First-principles data

CuZnO2 (space group P3m1) / MACE-MPA-0 (machine-learned potential) (remark: without LO-TO splitting) / highest optical phonon frequency at Γ 498 1/cm
LiCo2GaO4 (space group C2/m, monoclinic), biaxially strained by +3% in the (001) plane / DFT (r2SCAN) / strain energy per atom 12.65 meV per atom / mean biaxial stress (tension positive) 6.048 GPa
Li4RuIrO6 (space group C2, monoclinic) / DFT-PBE / mean atomic volume 9.2 Å3/atom
MgCdTe2 (space group P3m1, trigonal) / PBE0@PBE / calculated direct band gap 2.773 eV
ZnSiN2 (space group R3m) / DFT-PBE / lowest ω_opt(Γ) (< 0 if imaginary) 165.6 1/cm
HfGe2SiO8 (space group Cmmm, orthorhombic) / DFT-PBEsol / first-shell Hf bond distance (max.) 2.039 Å
ZrTa2Mo3C6 (space group P2/m, monoclinic), biaxially strained by +2.4% in the (001) plane / DFT-PBEsol / lattice parameter along the a axis 5.552 Å / unit-cell edge length b 3.196 Å / lattice parameter c 7.533 Å / calculated density 10.10 g/cm^3 / mean distance to the closest neighbouring atom 2.194 Å / minimum first-shell distance around C 2.174 Å
NbSiC2 (space group R3m) / MS2 / D(E) averaged from about 0.2 eV below to about 0.2 eV above EF 0.440 states/eV per atom / average vF 3.389 10⁵ m/s
W2Se3Te (space group Pmc21) / optB88-vdW (remark: doubtful) / electron effective mass 0.46 m_e
ZrO2 (space group P42/nmc) / DFT-PBEsol / mean atomic volume 11.1 Å3/atom [lab value: volume = 11.13 Å³/atom (diffraction)]
Fe2ReOsO8 (space group P21/m) / PBE+U / mean atomic volume 11.0 Å3/atom
BiRuFe2O6 (space group R3, rhombohedral), under an applied pressure of 5 GPa / WC (remark: not the ground state) / D(E) averaged from about 0.2 eV below to about 0.2 eV above EF 0.574 states/eV per atom / degree of spin polarisation around EF -77.84 % / maximum local spin moment 3.525 μ_B